chalcostibite CuSbS2 (Pnma) was studied in BEEF-vdW, where its a-axis length equals 6.190 angstrom, its unit-cell edge length b equals 3.863 angstrom and its unit-cell edge length c equals 14.859 angstrom. In experiments on CuSbS2 (Pnma), a = 6.018, b = 3.796, c = 14.495 Å (diffraction, on the paper's own axes).

defect chalcopyrite mercury indium selenide was studied in r²SCAN+D3, where its a-axis length equals 5.886 angstrom and its unit-cell edge length c equals 11.581 angstrom. As measured, it has a = 5.764, c = 11.8 Å (defect chalcopyrite, 298 K).

CdI2-type palladium ditelluride was studied in DFT-PBEsol, where its a-axis length equals 4.040 angstrom and its unit-cell edge length c equals 5.069 angstrom. In the lab, it shows a = 4.037, c = 5.132 Å (merenskyite).

Within vdW-DF2, cristobalite-type boron phosphate (I-4) is found to have an a-axis length of 4.412 angstrom and a unit-cell edge length c of 6.745 angstrom. In experiments on BPO4 (I-4), a = 4.34, c = 6.65 Å (tetragonal, ordered low-cristobalite superstructure, 293 K, powder X-ray diffraction with LaB6 standard).